Task: estimate the r2SCAN result for RuPS (P21/c).
Answer: ΔHf -0.69 eV/atom

Task: estimate the r2SCAN result for CaGdRuH6 (F-43m, #216).
Answer: ΔHf -0.62 eV/atom

Q: What does r2SCAN+U give for Rb2CuNiF6 (P4/mbm, #127)?
A: The ΔHf is -2.51 eV/atom.

Q: What does r2SCAN give for KAgAc2Se4 (R-3m, #166)?
A: The ΔHf is -1.78 eV/atom.

Task: estimate the r2SCAN0 result for CsLiMoO4 (F-43m).
Answer: ΔHf -2.28 eV/atom

Task: estimate the PBE result for CeTa2B2N2 (R-3m, #166).
Answer: ΔHf -1.02 eV/atom

Task: estimate the r2SCAN result for SrHfF6 (Fm-3m, #225).
Answer: ΔHf -4.13 eV/atom

Task: estimate the r2SCAN+U result for CsMn3O4 (P-62c, #190).
Answer: ΔHf -1.79 eV/atom

Q: What does PBE0 give for TlAlF6 (R-3)?
A: The ΔHf is -2.80 eV/atom.

Task: estimate the r2SCAN result for LuMg3N3 (P63/mmc, #194).
Answer: ΔHf -1.19 eV/atom

Q: What does r2SCAN give for Cs3VO4 (I-43m)?
A: The ΔHf is -2.26 eV/atom.

Task: estimate the HSE06 result for TlNbWO6 (Ima2).
Answer: ΔHf -2.21 eV/atom

Task: estimate the r2SCAN result for Gd6PdZn3 (Immm, #71).
Answer: ΔHf -0.34 eV/atom

Q: What does r2SCAN give for α-EuB3O6?
A: The ΔHf is -2.79 eV/atom.

Task: estimate the PBE result for NaI (P63mc, #186).
Answer: ΔHf -1.24 eV/atom
Experimentally, NaI (Fm-3m) has a formation enthalpy of -287.7 kJ/mol, or -1.491 eV/atom (compiled standard enthalpy).

Task: estimate the r2SCAN result for Y5Pd2In4 (Pbam, #55).
Answer: ΔHf -0.80 eV/atom